DFT results

At the HISS level, tetragonal Mo-Rh-Cu compound MoRhCu2 [P4/mmm] (remark: doubtful: it relaxed to a cell whose proportions differ from the given one's by over 8%; without LO-TO splitting) shows an ω_max(Γ) of 240 cm-1.
According to r²SCAN, Cu2O [Pn-3m] (remark: without LO-TO splitting) has an ω_max(Γ) of 653 cm-1. Experiment gives it a highest zone-centre phonon of 605 cm⁻¹ (cuprite, single crystal, infrared reflectance with Kramers-Kronig transformation).